Simulation summary

Sc2IrCoGa4 (Amm2); r²SCAN; volume 16 Å³/atom
Ba6AlBiSb (P-6); GGA-PBEsol; volume 41 Å³/atom
NbTaBi2O8 (P2/c); SevenNet-l3i5+D3(BJ) (machine-learned potential); volume 16 Å³/atom
In5N2P2Sb (R3m); r²SCAN; volume 23 Å³/atom
Pt2Co (I4/mmm); MEAM (force field); volume 14 Å³/atom
IrGe (P63mc); GGA-PBEsol; volume 21 Å³/atom; vs measured: IrGe (Pnma): volume = 15.37 Å³/atom (diffraction)
SnTi3O8 (P2), -0.75% [100] uniaxial strain; PET-OMat-S (machine-learned potential); volume 11 Å³/atom
ZnCuO2 (P3m1), +1% [1-100] uniaxial strain; GGA-PBEsol; volume 12 Å³/atom
zircon-type scandium vanadate (I41/amd), +1% equibiaxial strain in (001); GGA-PBEsol; volume 12 Å³/atom; vs measured: unstrained ScVO4 (I41/amd): volume = 11.72 Å³/atom (diffraction)
GeSi2O6 (C222), +1.6% equibiaxial strain in (001); r²SCAN; volume 15 Å³/atom
RhRbCs2O6 (Fm-3m); rev-vdW-DF2; volume 19 Å³/atom
Pt2Nb (Immm); SevenNet-0 (machine-learned potential); volume 16 Å³/atom; vs measured: volume = 15.60 Å³/atom (diffraction)
2H-silicon; SCC-DFTB (tight binding); volume 20 Å³/atom; vs measured: Si (Fd-3m): volume = 20.02 Å³/atom (298 K, diffraction)
Pd3V (Pm-3m), +1% equibiaxial strain in (001); MACE-MPA-0 (machine-learned potential); volume 15 Å³/atom; vs measured: unstrained Pd3V (I4/mmm): volume = 14.34 Å³/atom (diffraction)
In2Ga5P5Sb2 (R3m), at 1 GPa; SG4; volume 23 Å³/atom
B1 hafnium nitride; SOGGA11; volume 12 Å³/atom; vs measured: volume = 11.53 Å³/atom (diffraction)
Ni3In2Se2 (R-3m); rev-vdW-DF2; volume 17 Å³/atom
MgBeZn2S4 (I-42m); r²SCAN; volume 19 Å³/atom
alpha-Cu2BaSe2, -1.5% equibiaxial strain in (001); LDA; volume 20 Å³/atom; vs measured: unstrained Cu2BaSe2 (Pnma): volume = 21.75 Å³/atom (diffraction)
Au2KP (I-42d), -0.75% equibiaxial strain in (001); TPSS; volume 31 Å³/atom
Cd8SeS3Te4 (Pm), external pressure of 4 GPa; r²SCAN; volume 28 Å³/atom
VSrO3 (P21/m); r²SCAN; volume 15 Å³/atom; vs measured: VSrO3 (Pm-3m): volume = 11.32 Å³/atom (diffraction)
NiPt5Fe6 (Immm), +1% equibiaxial strain in (100); r²SCAN; volume 14 Å³/atom
ScBiSn2Se2S3 (Cm), +1.2% equibiaxial strain in (001); PET-OMat-S (machine-learned potential); volume 28 Å³/atom
As4SeO7 (P-1); rev-vdW-DF2; volume 17 Å³/atom
Sr2Pd2Ag (Immm); GGA-PBEsol; volume 24 Å³/atom
MnSe (manganese selenide) (P63/mmc), parallel magnetic moments; LDA; volume 15 Å³/atom; vs measured: MnSe (P63mc): volume = 24.70 Å³/atom (diffraction)
SnNaF2Cl (P21/m); GGA-PBEsol; volume 19 Å³/atom
Al5AgCu4 (P4/mmm); GGA-PBEsol; volume 14 Å³/atom
AuPdTaMg (P4mm); SCAN+rVV10; volume 16 Å³/atom
Cd6S5Te (R3); Stillinger-Weber (force field); volume 26 Å³/atom
Pd2Li (Fd-3m); OFR2; volume 16 Å³/atom